With PBEsol, we obtain for GeSbSn$_2$ (Cm) an E$_{form}$ of 0.05 eV/atom.
Calculations on dimolybdenum nitride (Mo$_2$N) (R$\bar{3}$m) with LAK yield an E$_{form}$ of -0.26 eV/atom. When Mo2N (I41/amd) is measured, the formation enthalpy is -81.89 kJ/mol (powder, 298 K, combustion calorimetry).
With PET-MAD-S 1.6 (machine-learned potential), we obtain for C$_3$MoSi$_3$W$_2$ (I4mm) an E$_{form}$ of 0.35 eV/atom.
Calculations on Ni$_2$PdPtSi$_4$ (Pm) with MACE-MPA-0 (machine-learned potential) yield an E$_{form}$ of -0.56 eV/atom.
Calculations on GaInN$_3$Sc (Imm2) with SCAN (remark: doubtful: it includes the strain energy of another functional's geometry) yield an E$_{form}$ of -0.81 eV/atom.
With SCAN, we obtain for IrRu (P$\bar{3}$m1) (remark: doubtful: it includes the strain energy of another functional's geometry) an E$_{form}$ of -0.03 eV/atom.
With PBE+D3(BJ), we obtain for beta-tin(IV) nitride an E$_{form}$ of 0.21 eV/atom.
Calculations on AsIn$_6$P$_4$Sb (Pm) with PET-MAD-S 1.6+D3(BJ) (machine-learned potential) yield an E$_{form}$ of -0.31 eV/atom.
With LAK, we obtain for GaIn$_2$Te$_3$ (Immm) (remark: doubtful: it includes the strain energy of another functional's geometry) an E$_{form}$ of -0.25 eV/atom.
Calculations on HgSiN2 (P3m1) with r2SCAN yield an E$_{form}$ of 0.16 eV/atom.
With PBEsol, we obtain for HfO$_6$SnSr$_2$ (P4/mmm) an E$_{form}$ of -2.90 eV/atom.
With PBE+U, we obtain for BiGdPb (I4$_1$/amd) an E$_{form}$ of -0.46 eV/atom.
Calculations on WMoO6 (P4mm) with PBE yield an E$_{form}$ of -2.03 eV/atom.
With PET-OMat-S (machine-learned potential), we obtain for HfN$_6$Nb$_5$ (P$\bar{6}$m2) an E$_{form}$ of -1.18 eV/atom.
With PBEsol, we obtain for O$_9$Pb$_3$Ti$_2$Zr (P4/mmm) an E$_{form}$ of -2.43 eV/atom.
Calculations on Si$_4$TaTi (F222) with PBE yield an E$_{form}$ of -0.52 eV/atom.
With PBE, we obtain for MgO$_3$Zn$_2$ (I$\bar{4}$m2) (remark: doubtful: it includes the strain energy of another functional's geometry) an E$_{form}$ of -1.80 eV/atom.
Calculations on HgTe$_2$Zn (R$\bar{3}$m) with PBEsol yield an E$_{form}$ of -0.10 eV/atom.
With r2SCAN, we obtain for Sc5In2N7 (C2/m) (C2/m order with 38% unlike pairs) an E$_{form}$ of -1.52 eV/atom.
Calculations on ScLaO3 (R32) with SevenNet-l3i5 (machine-learned potential) yield an E$_{form}$ of -3.39 eV/atom.
With PBE, we obtain for InPPt$_5$ (P4/mmm) an E$_{form}$ of -0.44 eV/atom.
Calculations on Li$_6$S$_4$Zn (P6$_3$mc) with r2SCAN yield an E$_{form}$ of -1.38 eV/atom.
With r2SCAN+D3(BJ), we obtain for BP$_2$Sb (P3m1) an E$_{form}$ of 0.23 eV/atom.
With PET-OMat-S (machine-learned potential), we obtain for AlCoCu$_2$ (P3m1) an E$_{form}$ of -0.03 eV/atom.